DFT results

hexagonal trisodium bismuthide in P6<sub>3</sub>/mmc was studied in DFT (r2SCAN), where its mean atomic volume equals 29.4 Å³/atom.

the (100) rutile magnesium difluoride surface in P4<sub>2</sub>/mnm (9.3 Å slab) was studied in HSE06@PBE, where its theoretical band-gap energy equals 8.74 eV. Measurements on bulk MgF2 (P42/mnm) find a band gap of 12.2 eV.

Within DFT (LDA), the (010) surface of MgZnO2 in Cmmm (11.6 Å film) is found to have a surface energy γ of 3.49 J/m2.

CuCoHf<sub>2</sub>Ge<sub>2</sub> in R3m was studied in DFT-PBEsol, where its mean atomic volume equals 16.5 Å³/atom.

Mo2SSe3 in Cm was studied in DFT (LDA) (remark: doubtful: it includes the strain energy of another functional's geometry), where its heat of formation equals -0.82 eV atom⁻¹.

Cd substituting for Li (Cd<sub>Li</sub>) (9-fold site) in hexagonal trilithium antimonide (on 1 of 18 sublattice sites) was studied in SevenNet-0 (machine-learned potential), where its substitutional energy equals 0.79 eV.

Within DFT (r2SCAN), the (11-20) NiAs-type chromium monoantimonide surface in P6<sub>3</sub>/mmc (8.0 Å slab) (remark: doubtful: it includes the strain energy of another functional's geometry) is found to have a surface energy γ of 1.05 J/m2.

Within DFT-PBE, a thin film exposing the (001) face of hafnium(IV) oxide (approximately 13 Å thick, with Se on the outermost O sites) is found to have an ionization energy of 6.21 eV.

Within DFT-PBEsol, a neutral vacancy on the P sublattice (V<sub>P</sub>) in aluminum monophosphide in Imm2 (32-atom simulation cell, -1% equibiaxial strain parallel to (110)) is found to have an average outward breathing displacement of the defect's nearest neighbours of -0.232 angstrom and a maximum change in position of a host atom of 0.318 angstrom.

sinoite (disilicon dinitride oxide) was studied in PBEsol+D3, where its heat of formation equals -1.83 eV atom⁻¹. As measured, it has a formation enthalpy of -888 kJ/mol (powder, 298.15 K, Knudsen-cell mass spectrometry).

Within DFT-PBE, high-temperature clinoenstatite (magnesium metasilicate) in C2/c is found to have a lattice constant a of 10.18 angstrom, a b of 8.836 angstrom, a cell length c of 5.367 angstrom, a theoretical density of 2.994 g/cm3, an average nearest-neighbor distance of 1.710 angstrom and a cell angle beta (conventional cell) of 112.7 °. Experimentally, MgSiO3 (pyroxene) has a density of 3.21 g/cm³ (298 K, magnesium end-member).

the (11-20) ferroelectric lithium metatantalate surface in R3c (7.8 Å slab) was studied in DFT (r2SCAN), where its ionization energy equals 7.33 eV.